Calculated properties

When BaZnCu (space group P6̄m2, no. 187) is calculated with hybrid DFT (HSE06), the calculated band gap is 0.00 eV. We ran DFT (r2SCAN) on Mg₅ZnO₆ (space group R32, no. 155) (+0.5% equibiaxial strain in (0001)) and found that its mean lattice thermal conductivity at 300 K is 27.16 W/(m K), its lattice thermal conductivity across the c axis at 300 K is 21.03 W/(m K), its lattice thermal conductivity along the c axis at 300 K is 39.42 W/(m K) and its mean lattice thermal conductivity at 300 K with a single isotope of each element is 28.05 W/(m K). We ran WC on KBiO₂ (space group C2/c, no. 15) ((010)-plane biaxial strain: +3%, cell clamped out of plane) and found that its calculated band gap is 1.78 eV. In the lab, BeO (P63mc) shows a band gap of 10.6 eV (wurtzite). When wurtzite beryllia is calculated with evGW0@r2SCAN, the calculated band gap is 11.21 eV. When Al5P4Sb (space group R3m) (+1% biaxial strain in the (0001) plane) is calculated with DFT (r2SCAN) (remark: doubtful: the differences between the cells may be largely numerical noise or rounding; without LO-TO splitting), the highest zone-center phonon is 465 cm⁻¹. When CdPbGe₂P₄ (space group I4̄, no. 82) is calculated with MS-B86bl, the formation energy is 0.10 eV per atom. We ran DFT (r2SCAN) on MgHf₂O₅ (space group Cmcm, no. 63) (remark: without LO-TO splitting) and found that its highest zone-center phonon is 746 cm⁻¹. When SrZnPtO₄ (space group P2/m, no. 10) is calculated with WC (remark: doubtful: it includes the strain energy of another functional's geometry), the energy of mixing from Zn2PtO4 and Sr2PtO4 in the Cmmm structure is -35.23 meV/atom. When NbAu (space group Pmma) (on the lattice of NbPt) is calculated with hybrid DFT (HSE06), the lowest optical phonon at the zone centre (negative if imaginary) is 77.24 cm⁻¹. When W2TiS5Te (space group Cm) is calculated with HSE06+D3(BJ), the calculated band gap is 0.62 eV. When ZrMo₃S₆Te₂ (space group P3m1, no. 156) is calculated with HSE06+D3(BJ), the calculated band gap is 0.00 eV. When Ag2HgSnS4 (space group I-42m) (-1% uniaxial strain along [001]) is calculated with DFT-PBEsol (remark: without LO-TO splitting), the highest zone-center phonon is 326 cm⁻¹. As measured, unstrained YInO3 (P63cm) has a volume of 13.86 Å³/atom (diffraction). When orthorhombic yttrium indium oxide (+1.5% equibiaxial strain in (001)) is calculated with r2SCAN+D3(BJ)-ATM, the volume is 13.0 Å³ per atom. When Pb₅S₂Se₃ (space group I4/mmm, no. 139) (+3% equibiaxial strain in (001)) is calculated with DSH+SOC, the calculated band gap is 0.34 eV. We ran DFT (r2SCAN) on Ca₂Co₃Au (space group R3̄m, no. 166) (+1% equibiaxial strain in (101̄0)) and found that its magnetic moment is 0.66 μB per atom. We ran hybrid DFT (HSE06) on GeSi2C2Sn (space group P3m1) (+1.8% shear strain between [1-100] and [11-20]) and found that its calculated band gap is 0.00 eV. We ran hybrid DFT (HSE06) on InGa₄P₄Sb (space group R3m, no. 160) ([112̄0], [11̄00] shear strain component = +2.25%) and found that its calculated smallest direct gap is 0.489 eV, its energy relative to the unstrained cell is 1.797 meV/atom and its shear stress is 1.113 GPa. We ran r2SCAN+D3(BJ) on Hf₂PtS₄Se₂ (space group P3m1, no. 156) (remark: without LO-TO splitting) and found that its highest zone-center phonon is 331 cm⁻¹. When Ca₃Sn₂PbSe₆ (space group C2/m, no. 12) is calculated with GW (G₀W₀@r2SCAN), the calculated smallest direct gap is 0.216 eV. As measured, BP (zinc blende, F-43m) has a band gap of 2.0 eV. We ran WC on boron phosphide (space group P4₂/mnm, no. 136) and found that its calculated band gap is 0.30 eV. We ran DFT (r2SCAN) on ZrGaCd₂ (space group I4/mmm, no. 139) (lattice parameters set to ZrGaTl₂ values) and found that its lowest optical phonon at the zone centre (negative if imaginary) is 60.59 cm⁻¹. We ran DFT-PBEsol on Ti₂Ge₃C₅ (space group P3m1, no. 156) and found that its volume is 12.3 Å³ per atom. When BSe (space group Fmm2) is calculated with r2SCAN+D3(BJ), the volume is 16.4 Å³ per atom. We ran DFT-PBEsol on Hf3Ta2NbC6 (space group P-3m1) (on the lattice of Ti3Ta2NbC6) and found that its density of states within about 0.4 eV of the Fermi level is 0.253 states/eV per atom.